{"compound": "TiCuAl2", "space_group": "#123", "method": "r²SCAN", "spin polarisation of the current, negative for the minority spin [%]": 0.0, "lowest plasma frequency of any direction [eV]": 4.30, "highest plasma frequency of any direction [eV]": 5.19, "mean product of resistivity and mean free path [10⁻¹⁶ Ω m²]": 13.2, "resistivity times mean free path, along the best axis [10⁻¹⁶ Ω m²]": 10.0, "resistivity times mean free path, along the worst axis [10⁻¹⁶ Ω m²]": 15.6}
{"compound": "Sr2ErGa2", "space_group": "#127", "method": "r²SCAN", "formation energy [eV per atom]": -0.32}
{"compound": "CsSnBrCl2", "space_group": "#14", "method": "HSE", "calculated least direct gap [eV]": 3.90, "calculated band gap with spin-orbit coupling [eV]": 3.79, "expt.": "CsSnBrCl2 (alloy, Pm-3m): band gap 2.42 eV (diffuse reflectance)"}
{"compound": "Zn2P2S6", "space_group": "#12", "method": "HSE", "calculated least direct gap [eV]": 3.60}
{"compound": "H2B2P2O7", "space_group": "C2", "method": "r²SCAN", "volume [Å³ per atom]": 11.1}
{"compound": "CsScSn2O6", "space_group": "#12", "method": "DD-r2SCANH with spin-orbit coupling", "calculated band gap [eV]": 5.89}
{"compound": "Y2PdPt", "space_group": "Fm-3m", "method": "r2SCAN, for the best-conducting or the mean polarisation", "energy of the lowest plasmon for the best-conducting or the mean polarisation [eV]": 10.64}
{"compound": "delafossite CuAlO2", "space_group": "#166", "method": "r²SCAN", "density [g/cm³]": 5.14, "energy above competing phases [meV/atom]": -29, "cohesive energy [eV/atom]": 5.58, "expt.": "density 5.06 g/cm³ (delafossite)"}